Computed values

## BaPbHf2O6 (I-42m)
SevenNet-0 (machine-learned potential) results
volume: 15 Å³/atom

## ScNiSn (Pnma)
GGA-PBE results
calculated gap between filled and empty bands at the mesh's k-points, which can be wider than the band gap (0 if under 0.1 eV): 0.00 eV

## Cr1 Fe1 O8 P2 (P21/m, #11)
PBE+U results
formation energy: -2.4 eV/atom

## rock-salt cesium fluoride, under biaxial strain of +4.5% in the (001) plane
GGA-PBEsol results
energy relative to the unstrained cell: 13.90 meV/atom
mean in-plane stress, positive in tension: 1.804 GPa

## ordered Si0.25Ge0.75 (R3m, #160)
LDA results
volume: 21 Å³/atom

## LaBiSc2O6 (P-3m1)
r²SCAN results
calculated band gap: 1.8 eV

## As1 Ga1 In1 N1 (R3m, #160)
PBE+D3(BJ) results
density of states within about 0.2 eV of the Fermi level: 0.102 states/eV per atom

## As1 B4 N3 (Imm2, #44)
PBE+D3(BJ) results
volume: 11 Å³/atom

## cubic Sr2Si (Fm-3m)
SevenNet-l3i5 (machine-learned potential) results
shear modulus (Hill average): 14.62 GPa
Young's modulus (Hill average): 37.60 GPa
elastic constant C11: 57.31 GPa
elastic constant C12: 15.18 GPa
elastic constant C44: 11.41 GPa
Poisson's ratio (Hill average): 0.285

## Na3FeO4 (Pmn21), -0.8% biaxial strain in the (001) plane
LDA results
net magnetic moment: 0.4 μB/atom

## manganese bismuth (MnBi) (P63/mmc, #194), under biaxial strain of -2.25% in the (11-20) plane
GGA-PBE results
net magnetic moment: 1.8 μB/atom
lab value: MnBi (P63/mmc): net moment 2.05 μB/atom (at 5 K, by magnetometry, on a single crystal)

## L12 Pt3Zn (Pm-3m)
SevenNet-l3i5 (machine-learned potential) results
volume: 15 Å³/atom
lab value: volume 14.75 Å³/atom (diffraction)

## ordered Mg0.4Zn0.6O (Imm2, #44), under biaxial strain of -3% in the (010) plane
r²SCAN results
longest distance from Mg to its first shell of neighbours: 1.957 Å
strain normal to the (010) plane: 2.954 %

## IrCu2 (I4/mmm)
MACE-MPA-0 (machine-learned potential) results
formation energy: 0.1 eV/atom

## VHfSSe3 (P3m1), spins alternating (10-10) planes
PBE+D3(BJ) results
density of states within about 0.4 eV of the Fermi level: 0.504 states/eV per atom
energy relative to the ferromagnetic start: 87.95 meV per V atom

## AuIn3 (C2/m), -1.5% biaxial strain in the (001) plane
GGA-PBEsol results
longest distance from In to its first shell of neighbours: 3.521 Å
strain normal to the (001) plane: 1.469 %

## Ga4TeSeS2 (P3m1)
PBE+D3 results
hole mass (harmonic mean over directions): 0.247 m_e

## niobium pentoxide (Nb2O5) (Pmmn, #59)
r²SCAN results
mean electron effective mass: 0.66 m_e
lab value: Nb2O5 (phase not stated): electron mass 3 m_e (density-of-states)

## yttrium orthoaluminate (YAlO3) (P63/mmc, #194), with the lattice vectors of InAlO3
GGA-PBEsol results
static dielectric constant: 12
lab value: unstrained YAlO3 (orthorhombic, Pnma): static permittivity 16 (at 1 MHz)

## ordered Mg0.2Zn0.8S (I-4, #82)
r²SCAN results
lattice constant a: 8.602 Å
lattice constant c: 5.448 Å
density: 3.675 g/cm³
mean distance to the nearest neighbour: 2.345 Å

## Fe1 S3 Sn1 (R3m, #160)
vdW-DF-C09 results
remark: not the ground state
formation energy: -0.5 eV/atom

## m-hafnium oxide, +1.5% biaxial strain in (001), no Poisson relaxation
GGA-PBE results
remark: doubtful
energy relative to the unstrained cell: 7.842 meV/atom

## B2 N1 Sb1 (P-6m2, #187)
LDA results
remark: doubtful: it relaxed to a cell whose proportions differ from the given one's by over 8%
volume: 14 Å³/atom

## Bi1 Mn2 O6 Sr1 (I4mm, #107), FM ordering
HSE results
net magnetic moment: 0.7 μB/atom

## Mn2 O1 Se1 (P-4m2, #115), under biaxial strain of +2% in the (001) plane
HSEsol results
largest spin moment on one atom: 4.287 μB

## Li2 Na4 Ni1 O4 (P21/m, #11)
r²SCAN results
largest spin moment on one atom: 1.630 μB

## half-Heusler TaFeSb, under biaxial strain of +0.5% in the (001) plane
GLLB-SC results
calculated band gap: 1.6 eV
lab value: unstrained TaFeSb (F-43m): band gap 0.53 eV (room-temperature FTIR reflectance)

## MgCdZnTe3 (P3m1), +1% biaxial strain in the (0001) plane, other dimensions held
SevenNet-l3i5 (machine-learned potential) results
energy relative to the unstrained cell: 1.707 meV/atom
mean in-plane stress, positive in tension: 0.803 GPa

## antiperovskite Ca3SnO (Pm-3m)
revPBE+D3(BJ) results
lowest optical phonon at the zone centre (negative if imaginary): 124.3 cm⁻¹

## ordered Sn0.5Ge0.25Si0.25 (P-4m2, #115)
LDA results
remark: without LO-TO splitting
highest zone-center phonon frequency: 347 cm-1

## ordered ZnS0.5Se0.5 (P3m1, #156), +0.75% [11-20] uniaxial strain
HSE06@PBE results
calculated smallest direct gap: 2.363 eV

## ordered In0.25Ga0.75As (P-4m2, #115)
GGA-PBEsol results
elastic constant C44: 46.24 GPa
Poisson's ratio (Hill average): 0.257
Vickers hardness (empirical estimate): 5.555 GPa
longitudinal speed of sound in a polycrystal: 4.566 km/s
transverse speed of sound in a polycrystal: 2.612 km/s
elastic Debye temperature: 299.5 K